{"compound": "Bi₂SbAsSe₂Te₄", "space_group": "Pm", "method": "r2SCAN+rVV10", "cell volume per atom [Å³/atom]": 31.1}
{"compound": "vanadium cobalt silicide (VCoSi)", "space_group": "F4̄3m", "measured": "VCoSi (Pnma): volume = 12.23 Å³/atom (293 K, diffraction)", "method": "PBEsol", "cell volume per atom [Å³/atom]": 12.9}
{"compound": "Zr-Zn compound Zr₅Zn", "space_group": "P4/mmm", "method": "LDA", "cell volume per atom [Å³/atom]": 20.3}
{"compound": "Nb4B2SnTe", "space_group": "P-6m2", "system": "+2.4% uniaxial strain along [11-20]", "method": "HSE06", "cell volume per atom [Å³/atom]": 16.5}
{"compound": "magnesium tantalum nitride (MgTaN₂)", "space_group": "I4₁/amd", "method": "PBEsol", "cell volume per atom [Å³/atom]": 10.1}
{"compound": "1T-WS₂", "measured": "WS2 (R3m): volume = 17.74 Å³/atom (diffraction)", "method": "vdW-DF2", "cell volume per atom [Å³/atom]": 20.3}
{"compound": "ordered Hf₂.₅Ti₀.₅Sn", "space_group": "I4/mmm", "method": "HSE06", "cell volume per atom [Å³/atom]": 21.2}
{"compound": "cobalt aluminum silicide (CoAlSi)", "space_group": "P2₁/m", "method": "HSE06", "cell volume per atom [Å³/atom]": 13.2}
{"compound": "tantalum molybdenum nitride (Ta₃MoN₂)", "space_group": "P3m1", "method": "optPBE-vdW", "cell volume per atom [Å³/atom]": 13.4}
{"compound": "Ga₄B₂As₃Sb₃", "space_group": "P3m1", "system": "+1% biaxial strain in the (0001) plane", "method": "PBEsol+D3(BJ)", "cell volume per atom [Å³/atom]": 22.1}
{"compound": "mercury indium bromide (HgInBr)", "space_group": "F4̄3m", "method": "SevenNet-l3i5 (machine-learned potential)", "cell volume per atom [Å³/atom]": 39.8}
{"compound": "LiSrTlCl6", "space_group": "P312", "method": "r²SCAN", "cell volume per atom [Å³/atom]": 27.1}
{"compound": "HfTiCSb", "space_group": "P-6m2", "method": "HSE06", "cell volume per atom [Å³/atom]": 15.9}
{"compound": "gallium aluminum arsenide (GaAl₅As₆)", "space_group": "C222", "method": "LDA", "cell volume per atom [Å³/atom]": 22.3}
{"compound": "sodium cadmium phosphide (NaCdP)", "space_group": "F4̄3m", "method": "r²SCAN", "cell volume per atom [Å³/atom]": 21.5}
{"compound": "CsRbO₂Cl", "space_group": "Cm", "method": "r²SCAN", "cell volume per atom [Å³/atom]": 29.4}
{"compound": "Na5Ge2", "space_group": "R-3m", "method": "HSE06", "cell volume per atom [Å³/atom]": 23.8}
{"compound": "Mg-W-Rh compound MgWRh₂", "space_group": "P4/mmm", "system": "+4.5% biaxial strain in the (100) plane", "method": "PBEsol", "cell volume per atom [Å³/atom]": 15.6}
{"compound": "Mg2Y3Ag", "space_group": "P4/mmm", "method": "HSE06", "cell volume per atom [Å³/atom]": 26.5}
{"compound": "Nb-Fe compound Nb₅Fe", "space_group": "P4/mmm", "system": "+0.8% biaxial strain in the (001) plane", "method": "r2SCAN+rVV10", "cell volume per atom [Å³/atom]": 16.9}
{"compound": "molybdenum arsenide (Mo₃As)", "space_group": "Pm3̄n", "method": "r²SCAN", "cell volume per atom [Å³/atom]": 15.0}
{"compound": "titanium indium nitride (Ti₃InN)", "space_group": "Pmmm", "method": "WC", "cell volume per atom [Å³/atom]": 14.8}
{"compound": "ordered Mg₀.₅Zn₀.₅O", "space_group": "P6̄m2", "method": "SevenNet-l3i5+D3(BJ) (machine-learned potential)", "cell volume per atom [Å³/atom]": 11.3}
{"compound": "GeSi₅", "space_group": "Imm2", "system": "+1% uniaxial strain along [001]", "method": "Tersoff (force field)", "cell volume per atom [Å³/atom]": 20.5}
{"compound": "Mo-Au compound MoAu₅", "space_group": "C2/m", "method": "PET-OMat-S (machine-learned potential)", "cell volume per atom [Å³/atom]": 17.5}
{"compound": "Co-Ir-Pt compound CoIrPt₈", "space_group": "P4/m", "method": "r²SCAN", "cell volume per atom [Å³/atom]": 14.8}
{"compound": "tantalum titanium carbide (TaTiC₂)", "space_group": "P6̄m2", "method": "SCAN", "cell volume per atom [Å³/atom]": 10.9}
{"compound": "Mg-Au-In compound MgAuIn", "space_group": "F4̄3m", "method": "MS2", "cell volume per atom [Å³/atom]": 22.1}
{"compound": "HfZn7", "space_group": "Fm-3m", "method": "r2SCAN+SOC", "cell volume per atom [Å³/atom]": 15.6}
{"compound": "MgZnCdSSe₂", "space_group": "Cc", "method": "HSE06", "cell volume per atom [Å³/atom]": 24.8}
{"compound": "In₄CN₂O", "space_group": "I4̄2m", "method": "HSE12s", "cell volume per atom [Å³/atom]": 15.7}
{"compound": "cesium tungsten bromide (CsWBr₆)", "space_group": "R3̄m", "method": "SevenNet-l3i5 (machine-learned potential)", "cell volume per atom [Å³/atom]": 38.4}